DFT results

HSE06 hybrid DFT predicts that TlNO3 (space group P3_1) has a calculated direct band gap of 4.55 eV.
r2SCAN meta-GGA predicts that Al2B2C (space group P6_3/mmc) has a magnetization M of 0.00 μB/atom.
DFT (PBE) predicts that K3Fe2O7P (space group Cm) has a largest atomic magnetic moment of 3.17 μB, a μ0M of 0.00 T and a FM stabilisation energy against the most favourable competing order of -651 meV per magnetic atom.
r2SCAN+U gives K2NiMo2O8 (space group Cmce) a largest atomic magnetic moment of 1.69 μB, a μ0M of 0.00 T and a FM stabilisation energy against the most favourable competing order of -3 meV per magnetic atom.
r2SCAN+rVV10 gives LiRbSiP2 (space group P4_222) a ρ of 2.68 g/cc and a crystal binding energy relative to isolated atoms of 3.54 eV per atom.
r2SCAN meta-GGA gives B1 YTe a G of 25 GPa and an elastic modulus (E) of 66 GPa.
r2SCAN meta-GGA predicts that YTlK2O4 (space group P2/m) has a ρ of 5.67 g/cc and a decomposition energy (negative if stable) of 21 meV atom⁻¹.
r2SCAN+rVV10 gives Au3Cs3P2 (space group Cmce) a mean atomic volume of 32.5 Å^3/atom.
r2SCAN meta-GGA predicts that PtSrGe (space group Pnma) (spin-unpolarized) has a ρ of 9.12 g/cc, a crystal binding energy relative to isolated atoms of 4.64 eV per atom and a density of states at the Fermi energy of 0.49 per eV per atom.
r2SCAN meta-GGA predicts that L21 AlTiPd2 has a G of 32 GPa and an elastic modulus (E) of 91 GPa.
r2SCAN meta-GGA gives AlMnLu (space group P4/nmm) a ΔHf of -0.28 eV per atom.
r2SCAN meta-GGA predicts that GaCsHP3O10 (space group P2/c) has a mean atomic volume of 14.5 Å^3/atom. As measured, it has a volume of 14.36 Å³/atom (295 K, diffraction).
r2SCAN linear response, mean field predicts that Mn2La3As2F7 (space group Imm2) (transition: Néel) has a T_N^MFA (linear response) of 937 K.
r2SCAN+rVV10 gives RbCsSe (space group R-3m) a bulk elastic modulus of 15 GPa.
r2SCAN+rVV10 gives Ca7N (space group C2/m) a ρ of 1.79 g/cc, a crystal binding energy relative to isolated atoms of 2.85 eV per atom and a density of states at the Fermi energy of 0.77 per eV per atom.
r2SCAN+D4 gives (C2H4O)(Br2) (space group Cmcm) a magnetization M of 0.00 μB/atom.